compound & space group & case & method & remark & result & lab value \\
\hline
PdH & Fm-3m & - & DFT-r2SCAN & - & a-axis lattice constant 4.101 Å & a = 4.11 Å (β, NaCl type, extrapolated to stoichiometric PdH) \\
BaKB5O9 & P2_1/c & - & DFT-r2SCAN & - & V/N 12.6 Å3/atom & volume = 12.29 Å³/atom (296 K, diffraction) \\
cotunnite-type SnCl2 & Pnma & - & DFT-PBE & - & a-axis lattice constant 8.134 Å; unit-cell parameter b 4.293 Å; lattice constant c 10.602 Å & a = 7.793, b = 4.43, c = 9.207 Å (diffraction, on the paper's own axes) \\
B2 RuAl & Pm-3m & - & revTPSS & - & shear modulus (isotropic average) 117 GPa; orientation-averaged Young's modulus 298 GPa; isotropic transverse contraction ratio 0.276; elastic stiffness c11 343 GPa; elastic stiffness c12 161 GPa; elastic stiffness c13 161 GPa & shear modulus = 106 GPa (polycrystal, experimental column of Table 8), Young's modulus = 267 GPa (B2), Poisson's ratio = 0.28 (polycrystal, experimental column of Table 8) \\
BiAgP2Se6 & R-3 & - & B3LYP & it relaxed far from the starting structure & V/N 48.4 Å3/atom & volume = 25.30 Å³/atom (293 K, diffraction) \\
scheelite-type MoBaO4 & - & - & RPBE & - & V/N 18.2 Å3/atom & volume = 16.67 Å³/atom (298 K, diffraction) \\
skutterudite CoP3 & - & - & PBEsol, Reuss's bound at 300 K, on the crystal relaxed again in that & - & K0 162 GPa & bulk modulus = 152 GPa (skutterudite) \\
VDyO4 & I4_1/amd & - & DFT-PBE & - & shear modulus (isotropic average) 49.8 GPa; orientation-averaged Young's modulus 132 GPa; isotropic transverse contraction ratio 0.329; elastic stiffness c11 231 GPa; elastic stiffness c12 44.6 GPa; elastic stiffness c13 82.8 GPa & C11 = 242 GPa, C12 = 50 GPa \\
Bi2O2Se & I4/mmm & - & DFT-r2SCAN & - & electronic dielectric constant 10.9 & electronic permittivity = 13.3 (single crystal, in the basal plane, infrared reflectivity fit) \\
post-perovskite PtCaO3 & - & - & PBE0 & - & formation enthalpy -1.65 eV per atom & - \\
B3 BeSe & - & r²SCAN-relaxed geometry & HSE06 with spin-orbit coupling & - & calculated electronic band gap 3.34 eV & band gap = 4.0 eV \\
hexagonal La2O2S & - & - & DFT-PBEsol & - & V/N 19.2 Å3/atom & volume = 19.70 Å³/atom (diffraction) \\
Os2CsO6 & Fd-3m & - & DFT-PBEsol & - & magnetic moment 0.00 μ_B/atom & - \\
Ca3ZrSi2O9 & P21/c & - & r²SCAN0 & - & formation enthalpy -3.46 eV per atom & - \\
fct PtFe & - & - & DFT-PBE & - & formation enthalpy -0.23 eV per atom & formation enthalpy = -45.9 kJ/mol, or -0.238 eV per atom (give or take 0.02) \\
MnPb2O4 & P-42_1c & - & HSE06+D3 & - & V/N 14.6 Å3/atom & volume = 14.98 Å³/atom (diffraction) \\
orthorhombic perovskite InLaO3 & - & r²SCAN-relaxed geometry & LC-ωPBE & - & calculated electronic band gap 9.66 eV & - \\
spinel ZnGa2O4 & Fd-3m & on the r2SCAN structure & DFT-HSE06 & - & calculated Eg (direct) 4.61 eV & - \\
potassium red bronze (Mo3KO9) & - & r2SCAN+U relaxed structure & r²SCANh & - & calculated electronic band gap 1.09 eV & - \\
AlAs & - & - & revPBE+D3 & of the electrons alone, at long wavelengths & refractive index n 3.01; Δn 0.000 & refractive index = 3.178 (zincblende, at 573 nm) \\
body-centered tetragonal NbO2 & I4_1/a & - & r²SCAN+D4 & - & εs 31.3 & static permittivity = 28 (low-temperature phase (distorted rutile), in the basal plane, 298 K, IR reflectance oscillator fit) \\
ScF3 & Pm-3m & - & revTPSS & - & a-axis lattice constant 4.053 Å & a = 4.011 Å (ReO3 type, 298 K) \\
cubic Y2O3 & Ia-3 & - & HSE06+D3 & - & calculated Eg (direct) 5.82 eV & band gap = 5.6 eV (approximate value) \\
cubic Laves phase Co2Zr & - & - & RPBE & - & Zr spin moment 0.20 Bohr magnetons; Co spin moment 0.77 Bohr magnetons & - \\